DFT results

Task: estimate the r²SCAN+U result for VRb2F6 [Immm].
Answer: V/N 17 Å3/atom

Q: What does r²SCAN+rVV10 give for Sr5Si2P6 [Pbam]?
A: The V/N is 25 Å3/atom.

Task: estimate the r²SCAN+rVV10 result for Hf2CBi2 [R-3m].
Answer: V/N 22 Å3/atom

Q: What does r²SCAN+rVV10 give for Bi3GaK6 [P2_1/m]?
A: The V/N is 38 Å3/atom.

Q: What does DFT (r2SCAN) give for NiY2La [Cmcm]?
A: The V/N is 28 Å3/atom.

Task: estimate the DFT (r2SCAN) result for Al4GaCo2Zr [I4/mmm].
Answer: V/N 14 Å3/atom

Task: estimate the DFT (r2SCAN) result for Al9Cu11 [P2/m].
Answer: V/N 14 Å3/atom

Task: estimate the r²SCAN+rVV10 result for C12H5N5O2S6 [P-1].
Answer: V/N 13 Å3/atom

Task: estimate the DFT (r2SCAN) result for PuKCsF6 [P-31c].
Answer: V/N 24 Å3/atom

Q: What does DFT (r2SCAN) give for Ag4SeS [Imma]?
A: The V/N is 21 Å3/atom.

Task: estimate the DFT (r2SCAN) result for Bi6MgO16S2 [C2].
Answer: V/N 15 Å3/atom

Q: What does r²SCAN+rVV10 give for NbHTeSe [R3m]?
A: The V/N is 19 Å3/atom.

Q: What does r²SCAN+rVV10 give for BiNaGeS3 [P2_1/m]?
A: The V/N is 25 Å3/atom.

Q: What does r²SCAN+U give for SrMnF6 [R-3]?
A: The V/N is 15 Å3/atom.

Q: What does r²SCAN+rVV10 give for FeLa6Br10 [P4_1]?
A: The V/N is 30 Å3/atom.
Experimentally, it has a volume of 30.09 Å³/atom (293 K, diffraction).

Task: estimate the DFT (r2SCAN) result for Cu2Na2F7 [Imma].
Answer: V/N 12 Å3/atom

Q: What does DFT (r2SCAN) give for EuZn2 [Imma]?
A: The V/N is 22 Å3/atom.

Task: estimate the DFT (r2SCAN) result for HfNb2Si [Cmcm].
Answer: V/N 18 Å3/atom

Task: estimate the DFT (r2SCAN) result for MgNiIrIn [F-43m].
Answer: V/N 15 Å3/atom

Task: estimate the DFT (r2SCAN) result for Pt5Ti3 [Ibam].
Answer: V/N 15 Å3/atom
Measurements on Pt5Ti3 (Ibam) find a volume of 15.21 Å³/atom (diffraction).

Task: estimate the DFT (r2SCAN) result for Tb11In6Ge4 [I4/mmm].
Answer: V/N 26 Å3/atom

Q: What does r²SCAN+rVV10 give for TlCs2SbBr6 [P2_1/c]?
A: The V/N is 39 Å3/atom.

Q: What does DFT (r2SCAN) give for AlSc3N [Cmmm]?
A: The V/N is 17 Å3/atom.

Task: estimate the DFT (r2SCAN) result for ErNi4As2 [P42/mnm].
Answer: V/N 14 Å3/atom
Experimentally, ErNi4As2 (P42/mnm) has a volume of 13.98 Å³/atom (diffraction).

Task: estimate the DFT (r2SCAN) result for Fe3Tb4B6 [C2/m].
Answer: V/N 14 Å3/atom

Q: What does DFT (r2SCAN) give for Ca2Pd3Ga [R-3m]?
A: The V/N is 19 Å3/atom.

Q: What does DFT (r2SCAN) give for MnY2Na3S6 [C2/m]?
A: The V/N is 21 Å3/atom.

Task: estimate the DFT (r2SCAN) result for Hf2In [I4/mmm].
Answer: V/N 22 Å3/atom

Task: estimate the r²SCAN+U+rVV10 result for Cr2Tl3RbCl9 [P-3m1].
Answer: V/N 29 Å3/atom

Q: What does r²SCAN+rVV10 give for C6H22N4O16P4Zn4 [P-1]?
A: The V/N is 9 Å3/atom.
Experimentally, C6H22N4O16P4Zn4 (P-1) has a volume of 8.89 Å³/atom (293 K, diffraction).

Q: What does DFT (r2SCAN) give for NbN (niobium nitride) [P-62m]?
A: The V/N is 11 Å3/atom.
Experiment gives NbN (Fm-3m) a volume of 10.47 Å³/atom (diffraction).

Q: What does r²SCAN+rVV10 give for C7H3AgN2O6 [P2_1/c]?
A: The V/N is 10 Å3/atom.